First-principles data

At the SevenNet-0 (machine-learned potential) level, InVO₄ (#216) (remark: without LO-TO splitting) shows a highest zone-center phonon frequency of 940 cm⁻¹. Experiment gives InVO4 (Cmcm) a highest zone-centre phonon of 918 cm⁻¹ (Raman).
At the r2SCAN meta-GGA level, Mg₃TaN₃ (#63) ((100)-plane biaxial strain: -1%) (remark: without LO-TO splitting) shows a highest zone-center phonon frequency of 858 cm⁻¹.
According to GGA-PBEsol, Rb₂MnCl₅Br (#107) (remark: without LO-TO splitting) has a highest zone-center phonon frequency of 341 cm⁻¹.
At the PET-MAD-S 1.6 (machine-learned potential) level, MgInAlTe₄ (#82) (remark: without LO-TO splitting) shows a highest zone-center phonon frequency of 312 cm⁻¹.
According to MACE-MPA-0 (machine-learned potential), Sc₂O (#186) (remark: without LO-TO splitting) has a highest zone-center phonon frequency of 359 cm⁻¹.
According to PET-MAD-S 1.6+D3(BJ) (machine-learned potential), MgCd2HgTe4 (P3m1) (remark: without LO-TO splitting) has a highest zone-center phonon frequency of 271 cm⁻¹.
At the r2SCAN meta-GGA level, VPd₇ (#139) (under uniaxial strain of +1% in the [110] direction) (remark: without LO-TO splitting) shows a highest zone-center phonon frequency of 229 cm⁻¹.
At the r2SCAN meta-GGA level, SnPbGe₂ (#26) (remark: without LO-TO splitting) shows a highest zone-center phonon frequency of 226 cm⁻¹.
According to r²SCAN+rVV10, MoTeS4 (P2/m) (+3% biaxial strain in the (100) plane, other dimensions held) (remark: without LO-TO splitting) has a highest zone-center phonon frequency of 298 cm⁻¹.
At the HSE06 hybrid DFT level, TaNi₂Ag (#123) (using the VNi₂Ag cell parameters) (remark: without LO-TO splitting) shows a highest zone-center phonon frequency of 275 cm⁻¹.
According to PET-MAD-S 1.6 (machine-learned potential), Co₃Si (#194) (remark: without LO-TO splitting) has a highest zone-center phonon frequency of 387 cm⁻¹.
According to GGA-PBEsol, Ga₃AlN₂Sb₂ (#35) (remark: without LO-TO splitting) has a highest zone-center phonon frequency of 681 cm⁻¹.